DFT results

Calculations on h-BN-type magnesium monoxide (at 4 GPa) with rigid-ion Morse (force field) (remark: without LO-TO splitting) yield a top zone-centre optical mode of 638 cm⁻¹. When MgO (rocksalt, Fm-3m) at ambient pressure is measured, the highest zone-centre phonon is 396.5 cm⁻¹ (single crystal, 295 K, infrared reflectance). With DFT-PBEsol, we obtain for SrPbTi2O6 in Amm2, No. 38 (-2% biaxial strain in the (001) plane) a mh* (harmonic average over directions) of 0.937 m₀, an E(ε) − E(0) of 5.982 meV per atom and a mean in-plane stress (negative in compression) of -2.776 GPa. With DFT-PBEsol, we obtain for In2GaAlO6 in R3, No. 146 an average electron effective mass of 0.22 m₀. With PET-MAD-S 1.6 (machine-learned potential), we obtain for tetragonal lead(II) titanate in P4mm, No. 99 (+0.8% biaxial strain in the (001) plane) a lowest optical phonon frequency at Γ (imaginary shown as negative) of 88.54 cm⁻¹.